First-principles data

InGa7N8 (indium gallium nitride) (space group No. 6), O_N defect (site 7 of 8), 1/16 substitution / DFT-HSE06 / calculated largest eigenvalue gap in the neighborhood of the Fermi level: 1.870 eV / calculated electronic gap between occupied and empty levels: 0.000 eV
6H-SiC (space group P63mc) / DD-RSH-CAM / calculated largest eigenvalue gap in the neighborhood of the Fermi level: 3.221 eV / calculated electronic gap between occupied and empty levels: 3.221 eV [observed: band gap 3.0 eV (6H, 298 K)]
Sr2CaI6, sheet / DFT-r2SCAN / calculated largest eigenvalue gap in the neighborhood of the Fermi level: 4.646 eV / calculated electronic gap between occupied and empty levels: 4.646 eV
HgZn5Te6 (mercury zinc telluride) (space group No. 146), Br_Te defect (site 2 of 4), 1/12 substitution / DFT-r2SCAN (remark: doubtful: this method may have relaxed the cell to another structure than the given one) / calculated largest eigenvalue gap in the neighborhood of the Fermi level: 1.181 eV
skippenite (Bi₂Se₂Te) (space group R3̄m), Al on the Bi site, 1 out of 14 / DFT-r2SCAN / calculated largest eigenvalue gap in the neighborhood of the Fermi level: 1.187 eV / calculated electronic gap between occupied and empty levels: 1.187 eV [observed: undoped Bi2Se2Te (alloy, R-3m): band gap 0.25 eV (ARPES at 10-80 K)]
InGa2P3 (indium gallium phosphide) (space group No. 156) / DFT-HSE06 / calculated largest eigenvalue gap in the neighborhood of the Fermi level: 1.781 eV / calculated electronic gap between occupied and empty levels: 1.781 eV
Na2Ti6O13 (space group P-1), Ta substituting for Ti (site 2 of 3), 1 in 12 / DFT-HSE06 / calculated largest eigenvalue gap in the neighborhood of the Fermi level: 3.932 eV / calculated electronic gap between occupied and empty levels: 0.406 eV / total spin moment ms of the cell: 1 μB / largest local spin magnetic moment μ_spin: 0.324 μB [observed: undoped Na2Ti6O13 (C2/m): band gap 3.5 eV (powder)]
K3PdH5 (space group P4/mbm) / DFT-HSE06 / calculated largest eigenvalue gap in the neighborhood of the Fermi level: 4.154 eV / calculated electronic gap between occupied and empty levels: 4.154 eV
CoPbO6At (space group No. 149) / DFT-r2SCAN / calculated largest eigenvalue gap in the neighborhood of the Fermi level: 0.578 eV / calculated electronic gap between occupied and empty levels: 0.415 eV
Tl6SBr4 (space group No. 128), neutral Va_S defect, 44 atoms per supercell / DFT-r2SCAN / calculated largest eigenvalue gap in the neighborhood of the Fermi level: 1.084 eV / calculated electronic gap between occupied and empty levels: 0.909 eV
BaAu2GeTe4 (space group No. 23), Sn_Ge defect, 1/4 substitution / r2SCAN+D3(BJ) / calculated largest eigenvalue gap in the neighborhood of the Fermi level: 0.203 eV
Cd2HgS2Se (space group No. 119), Te_S defect, 1/10 substitution / DFT-HSE06 / calculated largest eigenvalue gap in the neighborhood of the Fermi level: 1.188 eV / calculated electronic gap between occupied and empty levels: 1.188 eV
Ag8Hg4Sn4S11ClSe4 (space group No. 8) / DFT-HSE06 / calculated largest eigenvalue gap in the neighborhood of the Fermi level: 0.685 eV / calculated electronic gap between occupied and empty levels: 0.000 eV
Al2SiO5 (space group No. 58) / DD-r2SCANH / calculated largest eigenvalue gap in the neighborhood of the Fermi level: 9.135 eV / calculated electronic gap between occupied and empty levels: 9.135 eV [observed: band gap 9.2 eV (andalusite, 300 K, normal-incidence specular reflectance)]
Ca5H5BrCl9 (space group No. 1), closely spaced dopants / HISS+SOC / calculated largest eigenvalue gap in the neighborhood of the Fermi level: 7.553 eV / calculated electronic gap between occupied and empty levels: 7.553 eV
chalcopyrite MgSiAs2, Mn_Mg defect, 1/10 substitution / r2SCAN+rVV10 / calculated largest eigenvalue gap in the neighborhood of the Fermi level: 1.236 eV / calculated electronic gap between occupied and empty levels: 1.236 eV [observed: undoped MgSiAs2 (I-42d): optical gap 1.83 eV (at an unstated temperature)]
Cs3RbBr4 (cesium rubidium bromide) (space group No. 229) / DFT-HSE06 / calculated largest eigenvalue gap in the neighborhood of the Fermi level: 5.305 eV / calculated electronic gap between occupied and empty levels: 5.305 eV
KNaTa2O6 (potassium sodium tantalum oxide) (space group No. 38), Ti_Ta defect, 1/6 substitution / DFT-HSE06 (remark: doubtful: the moment doesn't fit the electron count, so bands are partly filled on this k-mesh) / calculated largest eigenvalue gap in the neighborhood of the Fermi level: 3.397 eV / calculated electronic gap between occupied and empty levels: 0.000 eV / total spin moment ms of the cell: 0.500 μB / largest local spin magnetic moment μ_spin: 0.069 μB
Al6P3As2Sb (space group No. 8) / r2SCAN+D3(BJ)-ATM / calculated largest eigenvalue gap in the neighborhood of the Fermi level: 1.130 eV / calculated electronic gap between occupied and empty levels: 1.130 eV
Ga2Al3Sb5 (gallium aluminum antimonide) (space group No. 119), neutral Sb_i defect, 30 atoms per supercell / DFT-HSE06 / calculated largest eigenvalue gap in the neighborhood of the Fermi level: 0.250 eV / calculated electronic gap between occupied and empty levels: 0.000 eV
ZrTiSnS6 (zirconium titanium tin sulfide) (space group No. 156), Sc_Ti defect, 1/4 substitution / HSE06+D3(BJ) (remark: doubtful) / calculated largest eigenvalue gap in the neighborhood of the Fermi level: 0.865 eV / total spin moment ms of the cell: 0.500 μB / largest local spin magnetic moment μ_spin: 0.072 μB
Ga6AlP3As4 (space group No. 44) / DFT-HSE06 / calculated largest eigenvalue gap in the neighborhood of the Fermi level: 2.011 eV / calculated electronic gap between occupied and empty levels: 2.011 eV
cubic BaSi2, Ti_Ba defect, 1/8 substitution / r2SCAN0 (remark: doubtful) / calculated largest eigenvalue gap in the neighborhood of the Fermi level: 1.307 eV / calculated electronic gap between occupied and empty levels: 1.307 eV [observed: undoped BaSi2 (orthorhombic BaSi2 type, Pnma): band gap 1.3 eV (300 K, indirect)]
ZnRhF6 (zinc rhodium fluoride) (space group No. 148), Sb_Rh defect, 1/4 substitution / DFT-HSE06 / calculated largest eigenvalue gap in the neighborhood of the Fermi level: 2.356 eV / total spin moment ms of the cell: 2 μB / largest local spin magnetic moment μ_spin: 0.445 μB